* Cu2GeSe3 (Cc), +1.2% shear strain between [100] and [010]: DFT-HSE06 calculated smallest direct gap 0.498 eV [measured: unstrained Cu2GeSe3 (Cc): band gap = 0.81 eV (300 K, optical absorption edge)]
* AlTeF (P-1): DD-RSH-CAM calculated smallest direct gap 3.427 eV
* C9H4Cl3IO (P-1), at 6 GPa: MN15 calculated smallest direct gap 5.801 eV
* Ba2Si3O8 (C2/m), with the lattice vectors of Sr2Si3O8: mTASK calculated smallest direct gap 6.917 eV
* C28H14O6 (P21/c): HSE06+D3(BJ) calculated smallest direct gap 1.041 eV
* HgInBr4 (P-1), with the lattice vectors of HgGaBr4: GW (G0W0 from r2SCAN) calculated smallest direct gap 4.146 eV
* γ-TaNO, biaxial ε_∥ = -0.8%, (100) plane: DFT-HSE06 calculated smallest direct gap 3.592 eV, energy relative to the unstrained cell 2.168 meV/atom, mean in-plane stress, positive in tension -3.063 GPa [measured: unstrained TaNO (C2/m): smallest direct gap = 2.59 eV (powder, optical)]
* C8H8Br4 (P21/c), +2.25% biaxial strain in the (001) plane, other dimensions held: r2SCAN+D4+SOC calculated smallest direct gap 3.691 eV
* Cd2HgZnTe4 (Cm), +3% [001]/[010] shear strain: DFT-HSE06 calculated smallest direct gap 1.073 eV, energy relative to the unstrained cell 1.775 meV/atom, shear stress 0.562 GPa
* Hg2Cd6S7Se (P3m1), with the lattice vectors of Pb2Cd6S7Se: DFT-PBEsol (remark: doubtful: the gap is so narrow that the bands may be crossed or inverted) calculated smallest direct gap 0.043 eV
* Ga2BN3 (Imm2), at 5 GPa: DD-RSH-CAM calculated smallest direct gap 4.771 eV
* Tl2Ni3Se4 (Fmmm), +1.2% [010]/[100] shear strain: LAK calculated smallest direct gap 0.507 eV
* ReO3-type UO3: DD-r2SCANH calculated smallest direct gap 3.804 eV [measured: UO3 (P21): band gap = 2.17 eV (experimental value quoted from Idriss)]
* GaSe2 (P1), +2.4% uniaxial strain along [100]: DFT-HSE06 calculated smallest direct gap 1.575 eV, hole mass (harmonic mean over directions) 0.908 m_e
* Ba2SrI6 (P-62m), ε_[11-20] = -1.6%, uniaxial: WC calculated smallest direct gap 2.812 eV
* BaCaSnO4 (Cmc21), with the lattice vectors of BaSrSnO4: GW (G0W0 from HSE06) calculated smallest direct gap 4.932 eV